{"formula": "RbNaMg2Bi2", "sg": "P4mm", "case": "neutral Mg vacancy (V_{Mg}), 24-atom supercell, referenced to the pure elements", "xc": "MACE-MPA-0 (machine-learned potential)", "formation energy [eV]": 1.50}
{"formula": "Ba3Sr4", "sg": "I4/mmm", "xc": "r²SCAN", "density of states within about 0.2 eV of the Fermi level [states/eV per atom]": 1.372}
{"formula": "InSb", "sg": "P4/nmm", "xc": "LDA", "density of states within about 0.4 eV of the Fermi level [states/eV per atom]": 0.346}
{"formula": "SrW2O6", "sg": "C2/m", "case": "(010) surface, 17.6 Å film", "xc": "HSE06", "ionization energy [eV]": 6.74}
{"formula": "CaMg3Mo4O16", "sg": "C2", "xc": "PBEsol", "remark": "doubtful", "hole mass (harmonic mean over directions) [m_e]": 2.890}
{"formula": "CdHgTe2", "sg": "P3m1", "case": "(11-20) facet, film thickness 9.2 Å", "xc": "r²SCAN", "electron affinity [eV]": 3.97}
{"formula": "SnGeSe4", "sg": "P-42c", "case": "(101) surface, 10.1 Å film", "xc": "PBEsol", "ionization energy [eV]": 5.43}
{"formula": "HfCo4Ag", "sg": "F-43m", "case": "neutral N interstitial defect (N_{i}), 24-site supercell", "xc": "PBEsol+DMFT", "largest lasting moment of a d shell in the paramagnet [μB]": 0.763, "largest instantaneous moment of a d shell [μB]": 1.579}
{"formula": "Ir3Se2Te4", "sg": "C2/m", "case": "(100) facet, film thickness 9.7 Å", "xc": "N12", "surface energy [J/m2]": 0.74}
{"formula": "Ta2O5", "sg": "Cmmm", "case": "F substitutional on O (F_{O}) (site 2 of 3), with 5% fluorine", "xc": "r²SCAN", "remark": "doubtful", "net spin moment of the cell [μB]": 0.292, "largest spin moment on one atom [μB]": 0.100}
{"formula": "ZrIr2In", "sg": "P4/mmm", "xc": "HISS", "density of states within about 0.4 eV of the Fermi level [states/eV per atom]": 0.247}
{"formula": "BeHg3S4", "sg": "I-42m", "case": "(100) facet, film thickness 11.2 Å", "xc": "r²SCAN", "electron affinity [eV]": 5.50}
{"formula": "SiTe", "sg": "Cmc2_1", "xc": "r2SCAN+D4", "volume [Å³/atom]": 28.9}
{"formula": "WMoSe3Te", "sg": "P-3m1", "xc": "HSE06+D3(BJ)", "calculated widest gap near the Fermi level [eV]": 1.156, "calculated gap between filled and empty levels [eV]": 1.156}
{"formula": "YPt3P", "sg": "Pm", "case": "S substitutional on P (S_{P}), site fraction 1/6", "xc": "r²SCAN", "substitution energy [eV]": 1.33}
{"formula": "V4Mo3Fe", "sg": "P4/mmm", "case": "neutral Fe-on-Mo antisite defect (Fe_{Mo}) (8-fold site), 32-site supercell", "xc": "optPBE-vdW", "density of states within about 0.4 eV of the Fermi level [states/eV per atom]": 0.815, "spin polarisation near the Fermi level [%]": 13.16, "largest spin moment on one atom [μB]": 1.083}
{"formula": "PdAu2Al6", "sg": "Immm", "xc": "PET-OMat-S (machine-learned potential)", "formation energy [eV/atom]": -0.51}
{"formula": "Heusler NbCo2Al", "sg": "Fm-3m", "xc": "HSE12s", "net magnetic moment [μB/atom]": 0.60, "experiment": "saturation moment per atom = 0.338 μB (at 4.2 or 5 K)"}
{"formula": "ScAuZnAl", "case": "(110) film, about 9 Å thick, with Li for the outermost Zn", "xc": "rMS-RPBEl", "density of states within about 0.2 eV of the Fermi level [states/eV per atom]": 0.548}
{"formula": "CoPt2Ni2Si4", "sg": "P3m1", "case": "(11-20) facet, film thickness 7.8 Å", "xc": "LDA", "remark": "doubtful: it includes the strain energy of another functional's geometry", "surface energy [J/m2]": 1.88}
{"formula": "PdAgSn2", "case": "thin film exposing the (11-20) face, ca. 10 Å thick, outermost tin exchanged for gallium", "xc": "optB88-vdW", "density of states within about 0.2 eV of the Fermi level [states/eV per atom]": 0.473}
{"formula": "InGaS3", "sg": "P6_1", "case": "Cd substitutional on In (Cd_{In}), site fraction 1/6", "xc": "MACE-MPA-0 (machine-learned potential)", "substitution energy [eV]": 0.70}
{"formula": "KRbLiHgF6", "sg": "F-43m", "xc": "r2SCAN-L", "remark": "doubtful: the cell and its end members may not have kept one structure", "energy of mixing from Rb2LiHgF6 and K2LiHgF6 in the Fm-3m structure [meV/atom]": 1.149}
{"formula": "Ag4Sn", "sg": "I4/m", "case": "(110) facet, film thickness 9.2 Å", "xc": "HSE06", "density of states within about 0.2 eV of the Fermi level [states/eV per atom]": 0.257}
{"formula": "Nb2VAu2", "sg": "I4/mmm", "case": "(001) facet, film thickness 22.8 Å", "xc": "r²SCAN", "work function [eV]": 4.79}
{"formula": "Bi2Te3-type In2Te3", "sg": "R-3m", "case": "Ca substitutional on In (Ca_{In}), site fraction 1/14", "xc": "r2SCAN+rVV10", "remark": "doubtful: the cells may differ in a second way, such as a distortion that only some of them made, so their differences needn't come from the stated change", "density of states within about 0.4 eV of the Fermi level [states/eV per atom]": 0.365}
{"formula": "TiPdAu6", "sg": "C2/m", "case": "Zn substitutional on Pd (Zn_{Pd}), site fraction 1/4", "xc": "r²SCAN", "density of states within about 0.4 eV of the Fermi level [states/eV per atom]": 0.525}
{"formula": "Mo5Cr4", "sg": "I4/mmm", "xc": "SevenNet-l3i5 (machine-learned potential)", "bulk modulus [GPa]": 235}
{"formula": "SmNbO4", "sg": "C2/c", "xc": "HSE06", "calculated band gap [eV]": 4.30, "experiment": "band gap = 4.95 eV (monoclinic fergusonite, powder, UV-vis diffuse reflectance)"}
{"formula": "Co5NiCu4", "sg": "P3m1", "case": "Ir substituting for Co (site 1 of 5), 20% Ir", "xc": "PBEsol", "density of states within about 0.4 eV of the Fermi level [states/eV per atom]": 0.916, "spin polarisation near the Fermi level [%]": -46.45, "net spin moment of the cell [μB]": 6.792, "largest spin moment on one atom [μB]": 1.626}
{"formula": "Co3Ni", "sg": "Pm-3m", "case": "(111) facet, film thickness 4.0 Å", "xc": "rev-vdW-DF2", "work function [eV]": 5.28}
{"formula": "keatite (SiO2)", "sg": "P43212", "case": "Ga substituting for Si (site 1 of 2), 1 in 12", "xc": "MVS", "net spin moment of the cell [μB]": 1.006, "largest spin moment on one atom [μB]": 0.144}